DFT results

Within DFT (PBE), tetragonal K1 O6 Sc1 Ti2 in P4/mmm is found to have a mean atomic volume of 11.6 Å³ per atom.

rhombohedral tin dioxide in R32 was studied in DFT (PBE), where its mean atomic volume equals 26.9 Å³ per atom. As measured, SnO2 (P42/mnm) has a volume of 11.92 Å³/atom (diffraction).

Within DFT (PBEsol), tetragonal silver selenide in I4/mmm is found to have a mean atomic volume of 20.8 Å³ per atom. In experiments on Ag2Se (P212121), the volume is 19.80 Å³/atom (diffraction).

monoclinic Ag2 Cu3 In1 Sn2 in Pm (at 3 GPa) was studied in PBE+D3, where its mean atomic volume equals 17.4 Å³ per atom.

Within PBE+D3, rhombohedral ordered CdS₀.₅Te₀.₅ in R3m is found to have a mean atomic volume of 29.5 Å³ per atom.

Within GFN1-xTB (tight binding), 3R-molybdenum diselenide in R3m (remark: doubtful: it relaxed to a cell whose proportions differ from the given one's by over 8%) is found to have a mean atomic volume of 20.2 Å³ per atom.

CdHgTe2 in P-4m2 was studied in DFT (PBEsol), where its mean atomic volume equals 34.6 Å³ per atom.

orthorhombic Cd3 In2 Pt3 in Pmm2 (-1% uniaxial strain along [010]) was studied in MACE-MPA-0 (machine-learned potential), where its mean atomic volume equals 18.8 Å³ per atom.

Ga2Al3PSb4 in R3m (+1% biaxial strain in the (0001) plane) was studied in DFT-LDA, where its mean atomic volume equals 27.1 Å³ per atom.

Within r2SCAN meta-GGA, wurtzite indium antimonide is found to have a mean atomic volume of 35.3 Å³ per atom. In experiments on InSb (F-43m), the volume is 34.12 Å³/atom (diffraction).

Within r2SCAN meta-GGA, monoclinic Ag1 Cd4 Ga1 O6 in P2/m is found to have a mean atomic volume of 12.6 Å³ per atom.

Within PET-OMAD-S (machine-learned potential), tetragonal strontium tungstate (-4.5% biaxial strain in the (001) plane) is found to have a mean atomic volume of 13.7 Å³ per atom.